Computed values

Calculations on YZnSbO in P4/nmm, tetragonal with DFT-r2SCAN yield a mean onsite force constant of the yttrium atoms of 157 N/m, a mean onsite force constant of the zinc atoms of 71 N/m, a mean onsite force constant of the antimony atoms of 106 N/m and a mean onsite force constant of the oxygen atoms of 149 N/m.
With DFT-r2SCAN, we obtain for Ba2CaReO6 in P-1, triclinic (remark: has imaginary modes; without LO-TO splitting) a maximum zone-center phonon frequency (no LO-TO splitting) of 810 1/cm.
With DFT-r2SCAN, we obtain for Sc3Al5O12 in Ia-3d, cubic (for T = 300 K) a frequency at 50% cumulative lattice thermal conductivity of 74 1/cm and a frequency at 90% cumulative lattice thermal conductivity of 257 1/cm.
With DFT-r2SCAN, we obtain for double perovskite Ba2ScNbO6 in Fm-3m a vibrational free energy at 50 K of 56 meV per atom, a vibrational free energy at 100 K of 54 meV per atom, a vibrational free energy at 200 K of 42 meV per atom, a vibrational free energy at 298 K of 22 meV per atom, a vibrational free energy at 600 K of -77 meV per atom and a vibrational free energy at 1000 K of -265 meV per atom.
Calculations on electrons in the conduction band of BeSnAsP in I212121, orthorhombic with HSE06 + spin-orbit coupling yield a thermopower at 900 K for a doping level of 1e+18 cm⁻³ of -634 uV/K, a thermopower at 900 K for a doping level of 1e+19 cm⁻³ of -437 uV/K, a thermopower at 900 K for a doping level of 1e+20 cm⁻³ of -252 uV/K and a thermopower at 900 K for a doping level of 1e+21 cm⁻³ of -127 uV/K.
With HSE06 + spin-orbit coupling, we obtain for electrons in the conduction band of Hf(SeO3)2 in P21/c, monoclinic a thermopower at 600 K for a doping level of 1e+18 cm⁻³ of -656 uV/K, a thermopower at 600 K for a doping level of 1e+19 cm⁻³ of -459 uV/K, a thermopower at 600 K for a doping level of 1e+20 cm⁻³ of -269 uV/K and a thermopower at 600 K for a doping level of 1e+21 cm⁻³ of -117 uV/K.
In experiments on BaFeSi4O10 (P4/ncc), the refractive index is 1.619 (at 589 nm, least principal value). In experiments on BaFeSi4O10 (gillespite, P4/ncc), the size of the birefringence is 0.002 (single crystal, at 589 nm). Calculations on gillespite II (BaFeSi4O10) with r2SCAN+U and HSE06 yield a high-frequency dielectric constant of 2.59, an ionic dielectric constant of 4.92, a real part of the refractive index of 1.61, a birefringence of 0.013, a reflectance in the transparent region below the gap of 0.054 and a high-frequency polarizability α∞ of 18.7 Å³ per formula unit.
Calculations on Sr2ZnAsN in P21/m, monoclinic with DFT-r2SCAN yield a root-mean-square displacement of strontium atoms along a at 298 K of 0.096 angstrom, a b-axis RMS displacement of Sr at 298 K of 0.091 angstrom, an rms displacement of Sr along c at 298 K of 0.091 angstrom, a root-mean-square displacement of zinc atoms along a at 298 K of 0.084 angstrom, a b-axis RMS displacement of Zn at 298 K of 0.094 angstrom and an rms displacement of Zn along c at 298 K of 0.103 angstrom.
Calculations on p-type transport in ordered Mg0.2Cd0.8Te in R3m, rhombohedral with r2SCAN + spin-orbit coupling yield a thermopower at 600 K for a doping level of 1e+18 cm⁻³ of 540 uV/K, a thermopower at 600 K for a doping level of 1e+19 cm⁻³ of 344 uV/K, a thermopower at 600 K for a doping level of 1e+20 cm⁻³ of 168 uV/K and a thermopower at 600 K for a doping level of 1e+21 cm⁻³ of 63 uV/K.
Calculations on ZnIn2GeN4 in I-42m, tetragonal with DFT-r2SCAN yield an rms displacement of N along c at 298 K of 0.070 angstrom and an rms displacement of N perpendicular to c at 298 K of 0.070 angstrom.
With DFT-r2SCAN, we obtain for LaAg3Al2 in P6/mmm, hexagonal (remark: has imaginary modes; without LO-TO splitting) a maximum zone-center phonon frequency (no LO-TO splitting) of 272 1/cm.
Calculations on Ba3AlO4F in Pnma, orthorhombic with DFT-r2SCAN (remark: without LO-TO splitting) yield a maximum zone-center phonon frequency (no LO-TO splitting) of 768 1/cm.
Calculations on half-Heusler ZrRuSb with DFT-r2SCAN yield a root-mean-square displacement of Zr along one axis at 0 K of 0.039 angstrom, a root-mean-square displacement of Ru along one axis at 0 K of 0.036 angstrom and a root-mean-square displacement of Sb along one axis at 0 K of 0.035 angstrom.
With r2SCAN+U, we obtain for Cu2NiSnO4 in P2/m, monoclinic (for T = 300 K) an a-axis κph within one 100 nm crystallite of 7.2 W/m·K, an intragranular κ_lat along the b axis (grain size 100 nm) of 8.2 W/m·K and a κL ∥ c (within one 100 nm grain) of 14 W/m·K.
With DFT-r2SCAN, we obtain for Y3NbO7 in C2221, orthorhombic a stiffness matrix element C44 of 101 GPa, a stiffness matrix element C55 of 95.3 GPa and a stiffness matrix element C66 of 67.8 GPa.
Calculations on SrCaSeS in R3m with r2SCAN+rVV10 yield an rms displacement of S along c at 298 K of 0.091 angstrom and an rms displacement of S perpendicular to c at 298 K of 0.091 angstrom.
Calculations on ordered Ge0.5Si0.5As0.5P0.5 in P3m1, trigonal with r2SCAN and r2SCAN+rVV10 yield an ωLO,max of 473 1/cm.
Experiment gives BaGe7P12 (R-3) a band gap of 1.6 eV (powder, diffuse reflectance). Calculations on BaGe7P12 in R-3, rhombohedral with DFT-r2SCAN yield a r²SCAN-calculated energy gap at 300 K of 1.10 eV.
With DFT-r2SCAN, we obtain for ordered ZnSe0.5S0.5 in R3m, rhombohedral a vibrational free energy at 50 K of 33 meV per atom, a vibrational free energy at 100 K of 29 meV per atom, a vibrational free energy at 200 K of 11 meV per atom, a vibrational free energy at 298 K of -18 meV per atom, a vibrational free energy at 600 K of -149 meV per atom and a vibrational free energy at 1000 K of -382 meV per atom.
Calculations on YAgTe2 in P-421m with HSE06 + spin-orbit coupling yield a Seebeck tensor component Saa at 900 K without doping of 371 uV/K and a Sc (undoped, 900 K) of -252 uV/K.
With r2SCAN+U, we obtain for NaFe2(HPO4)(PO4) in P-1, triclinic (for T = 300 K) a lattice thermal conductivity of 1.2 W/m·K, an isotopically pure lattice thermal conductivity of 1.2 W/m·K, a lattice thermal conductivity at a crystallite size of 100 nm of 1.1 W/m·K, a phonon thermal diffusivity of 0.59 mm²/s, a constant-volume volumetric heat capacity ρc_v of 2.06 MJ/(m³ K) and an anharmonic phonon linewidth as a percentage of phonon frequency (weighted by heat capacity) of 5.7.
Calculations on MgCdZn2S4 in I-42m with DFT-r2SCAN yield an enthalpy of formation of -1.09 eV/atom.
Calculations on LaMg2Ni in Cmcm, orthorhombic with DFT-r2SCAN yield a root-mean-square displacement of La along one axis at 298 K of 0.110 angstrom, a root-mean-square displacement of Mg along one axis at 298 K of 0.109 angstrom and a root-mean-square displacement of Ni along one axis at 298 K of 0.123 angstrom.
With r2SCAN+U and HSE06, we obtain for Cu2Fe2Ge4O13 in P21/m, monoclinic a static k value of 9.2.